Calculated properties

r2SCAN meta-GGA predicts that Mg2ZrGeO6 in R3 has an enthalpy of formation of -2.88 eV per atom.
r2SCAN meta-GGA gives HfCuIn in P-62m (+1.5% biaxial strain in the (0001) plane) an out-of-plane strain ε⊥ for the (0001) orientation of -1.840 %.
HSE06 hybrid DFT gives bismuth telluride (Bi2Te3) in R-3c a calculated direct band gap of 1.095 eV. Experimentally, Bi2Te3 (R-3m) has a smallest direct gap of 0.18 eV.
PBEsol+DMFT gives Y3Rh2PdIn3 in P-62m a largest long-lived d-shell local moment in the paramagnetic state of 0.034 μ_B, a highest instantaneous on-site magnetic moment of the d electrons of 1.167 μ_B and a quasiparticle mass enhancement 1/Z of 1.023.
HSE06+BSE gives MgTe in F-43m (-3% uniaxial strain along [111]) an optical reflectivity at a wavelength of 589 nm of 21.84 % and a n at 589 nm of 2.755.
vdW-DF3-opt1 predicts that V8W in I4/mmm has a D(E) averaged from about 0.2 eV below to about 0.2 eV above EF of 1.509 states/eV per atom.
MS-B86bl gives Hf6P2As in P-62m (remark: doubtful: it includes the strain energy of another functional's geometry) an enthalpy of formation of -0.85 eV per atom.
HSE06+D3(BJ) predicts that ScAlTe3 in Cmc2_1 has a calculated direct band gap of 1.383 eV.
HSE06 hybrid DFT predicts that Pb2GaNbO6 in Fm-3m has a calculated energy gap of 3.81 eV.
HSE06 hybrid DFT gives Fe2AgGa3 in P4/mmm (antiferromagnetic order between adjacent (110) planes) a D(E) averaged from about 0.4 eV below to about 0.4 eV above EF of 0.299 states/eV per atom and a largest atomic spin magnetic moment of 3.016 μ_B.
PET-OMAD-S (machine-learned potential) predicts that LaLiCdAs2 in P3m1 has a modulus of rigidity (Hill average) of 32.19 GPa, an E_VRH of 81.94 GPa, an elastic constant C11 of 104.2 GPa, an elastic constant C12 of 39.27 GPa, an elastic constant C13 of 39.31 GPa and an elastic constant C33 of 97.44 GPa.
SCAN+rVV10 predicts that RuNi2Si4 in R-3m has a calculated energy gap of 0.00 eV.
PET-OMat-S (machine-learned potential) predicts that magnesiocoulsonite (MgV2O4) (remark: not the ground state) has a longitudinal wave velocity of the polycrystalline aggregate of 7.633 km s⁻¹, an aggregate shear-wave velocity VS of 3.680 km s⁻¹ and a Debye temperature from elastic wave velocities of 549.3 K.
r2SCAN meta-GGA predicts that NaAgTa2N4 in P1 has a lattice parameter along the a axis of 5.825 Å, a b-axis length of 5.833 Å, a c-axis length of 11.56 Å, a crystal density of 7.510 g cm⁻³, an average nearest-neighbor distance ⟨dNN⟩ of 2.053 Å and a shortest Na nearest-neighbour distance of 2.390 Å.
DFT (PBEsol) gives Rb2CrCl2Br2 in I4/mmm (antiferromagnetic order between adjacent (001) planes) a lattice parameter along the a axis of 4.971 Å, a c-axis length of 16.57 Å, a crystal density of 3.679 g cm⁻³ and an average nearest-neighbor distance ⟨dNN⟩ of 2.760 Å.
DFT (PBEsol) predicts that BaIr2Ga5 in Immm (remark: without LO-TO splitting) has a maximum zone-center phonon frequency (no LO-TO splitting) of 326 cm-1.
PBEsol+DMFT gives MgMn3Se2Te2 in P3m1 a largest long-lived d-shell local moment in the paramagnetic state of 4.840 μ_B and a highest instantaneous on-site magnetic moment of the d electrons of 4.857 μ_B.
r2SCAN meta-GGA predicts that Ru2PtNiAl4 in P4mm (on the lattice of Ru2CoNiAl4) has an average nearest-neighbor distance ⟨dNN⟩ of 2.490 Å and a Pt-site bond length averaged over the 14 nearest neighbours of 2.739 Å.
SCAN predicts that 2H-barium nickelate ((11-20) in-plane biaxial strain of +2%) has an effective mass of electrons of 1.51 m0.
PBEsol+D3 gives bismuth indate (BiInO3) in Pnma a calculated direct band gap of 2.492 eV.
PET-OMat-S (machine-learned potential) gives Mg4Ta4FeRu3Ni4 in P-43m a V/N of 14.6 Å³ per atom.
SCAN gives ZrTiTa2N4 in Pmm2 a V/N of 10.6 Å³ per atom.
DFT (PBEsol) gives Zr2IrNi in Amm2 (fixed Zr2CoNi cell) a D(E) averaged from about 0.2 eV below to about 0.2 eV above EF of 0.707 states/eV per atom and an average Fermi velocity of 3.624 10⁵ m/s.
DFT (PBEsol) gives La8P2Te4SeS in C2/m an enthalpy of formation of -1.78 eV per atom.
SevenNet-l3i5 (machine-learned potential) predicts that CaAgCl4 in I4/mcm has an elastic constant C44 of 8.95 GPa, a Poisson's ratio from the Hill-averaged bulk and shear moduli of 0.363, a longitudinal wave velocity of the polycrystalline aggregate of 3.918 km s⁻¹, an aggregate shear-wave velocity VS of 1.817 km s⁻¹ and a Debye temperature from elastic wave velocities of 208.2 K.
r2SCAN meta-GGA predicts that TaFe6Ga in P4/mmm (remark: doubtful: it includes the strain energy of another functional's geometry) has an enthalpy of formation of 0.01 eV per atom.
r2SCAN meta-GGA gives W2Ta3Ni in Cm a V/N of 16.3 Å³ per atom.
WC predicts that Cd2Hg4S3Se3 in Cm ((100) in-plane biaxial strain of -0.8%) has a ΔE vs. the undeformed cell of 0.394 meV per atom and an avg. in-plane stress (+ = tension) of -0.287 GPa.
r²SCAN+D3(BJ)-ATM gives V2CSb in P6_3/mmc ((0001) in-plane biaxial strain of +1.5%) a D(E) averaged from about 0.2 eV below to about 0.2 eV above EF of 0.923 states/eV per atom, a ΔE vs. the undeformed cell of 5.725 meV per atom and an avg. in-plane stress (+ = tension) of 4.710 GPa.
HSE06 hybrid DFT predicts that Mg2RuH6 in Fm-3m (uniaxially strained by +2% along [111], zero transverse strain) has an average nearest-neighbor distance ⟨dNN⟩ of 1.816 Å, a shortest Ru nearest-neighbour distance of 1.671 Å and a longest Ru–neighbour distance in the first coordination sphere of 1.671 Å.
HSE12s gives chalcopyrite cadmium germanium arsenide (at 0.5 GPa) a calculated direct band gap of 0.610 eV. As measured, CdGeAs2 (I-42d) at ambient pressure has a band gap of 0.53 eV.
HSE06 hybrid DFT predicts that NiMn2TiO6 in R3 has a magnetization M of 0.40 μ_B/atom.